DFT results

Within PBEsol, Pd2Ni2SnGe (No. 12) is found to have a bulk modulus of 163 GPa.

ScU3Cu8Si8 (I4mm) (+4.5% biaxial strain in the (001) plane) was studied in LDA, where its mean density of states in a window of roughly ±0.4 eV centred on EF equals 1.209 states/eV per atom, its spin polarization near the Fermi level equals 64.09 % and its maximum local spin moment equals 1.806 μ_B.

Within LAK, CsAlS2 (No. 166) is found to have a volume of 24 Å³ per atom.

K2Au2ZrTe4 (No. 3) (ordered, space group C222, 50% unlike pairs) was studied in B1WC (remark: doubtful: it includes the strain energy of another functional's geometry), where its energy relative to the C222 ordering with 100% unlike pairs equals 130.3 meV/atom.

Within RPA@r²SCAN, TiTa2Mo (No. 123) is found to have a relative total energy (Immm phase taken as zero) of 12.05 meV/atom.

Within PBEsol, Rb2Li2SeTe (P4mm) (remark: doubtful: two programs disagree under PBEsol) is found to have a hole eff. mass (directional harmonic avg.) of 0.798 m0.

Ba3Mg2Cu2As4 (No. 164) was studied in PBEsol, where its volume equals 25 Å³ per atom.

Ta4Mo3 (No. 12) (-0.5% (001) biaxial strain) was studied in SOGGA11, where its volume equals 17 Å³ per atom.

Within HSE06, SrH2F4 (No. 70) is found to have a calculated bandgap of 9.7 eV.

Within HSE06, AgFeS2 (P63/mmc) is found to have a maximum local spin moment of 1.060 μ_B.

Within LDA, HfSnS2Se2 (P2/m) is found to have a mean density of states in a window of roughly ±0.2 eV centred on EF of 0.214 states/eV per atom, a Voigt–Reuss–Hill shear modulus of 22.55 GPa, an aggregate Young's modulus Y (VRH) of 58.40 GPa and a Poisson's ratio (Voigt–Reuss–Hill average) of 0.295.

La3Si4Sn2 (C2/m) was studied in PET-OMat-S (machine-learned potential), where its Voigt–Reuss–Hill shear modulus equals 22.78 GPa, its aggregate Young's modulus Y (VRH) equals 60.76 GPa, its Poisson's ratio (Voigt–Reuss–Hill average) equals 0.333, its polycrystalline longitudinal sound velocity equals 4.011 km s⁻¹, its vt (polycrystal) equals 2.005 km s⁻¹ and its elastic-constant Debye temperature TD equals 229.2 K.

Within BEEF-vdW, Hg7Ag2 (P-31m) (remark: doubtful: it relaxed to a cell whose proportions differ from the given one's by over 8%) is found to have a mean density of states in a window of roughly ±0.2 eV centred on EF of 0.370 states/eV per atom.

Within RPA@r²SCAN, CrRh3 (No. 59) (remark: doubtful: it includes the strain energy of another functional's geometry) is found to have a ΔEf of -0.1 eV/atom.

Within HSE06, KInSe2 (No. 166) is found to have an effective mass of electrons of 0.16 m0.

Zr2RuSi3 (No. 194) was studied in PBEsol, where its mean density of states in a window of roughly ±0.4 eV centred on EF equals 0.564 states/eV per atom.

Within PBEsol, Ba2BiInS5 (No. 36) is found to have a ΔEf of -1.3 eV/atom.

V2TiReS8 (Amm2) was studied in PET-OMat-S (machine-learned potential) (remark: doubtful: it includes the strain energy of another functional's geometry), where its ΔEf equals -0.9 eV/atom.

MgZrAu (No. 129) was studied in rev-vdW-DF2, where its volume equals 20 Å³ per atom.

Within LDA, Ba2SrMgS4 (No. 10) is found to have a volume of 26 Å³ per atom.

Mo3S4 (R-3) (-0.75% uniaxial strain along [1-100]) was studied in BEEF-vdW, where its volume equals 20 Å³ per atom. Experiment gives unstrained Mo3S4 (R-3) a volume of 18.99 Å³/atom (diffraction).

FePtSe (P-3m1) was studied in rev-vdW-DF2, where its ΔEf equals 0.0 eV/atom.

Within PBEsol, Na2CdSiSe4 (No. 121) is found to have a photon energy at which the absorption coefficient reaches 10 μm⁻¹ of 2.706 eV, a power reflection coefficient at 589 nm of 21.99 %, a n(589 nm) of 2.757, an imaginary refractive index (589 nm) of 0.147, a n(193 nm) of 2.168 and an imaginary refractive index (193 nm) of 1.634.

Within LDA, C6H2F4O2 (No. 14) (remark: doubtful) is found to have a hole eff. mass (directional harmonic avg.) of 7.673 m0.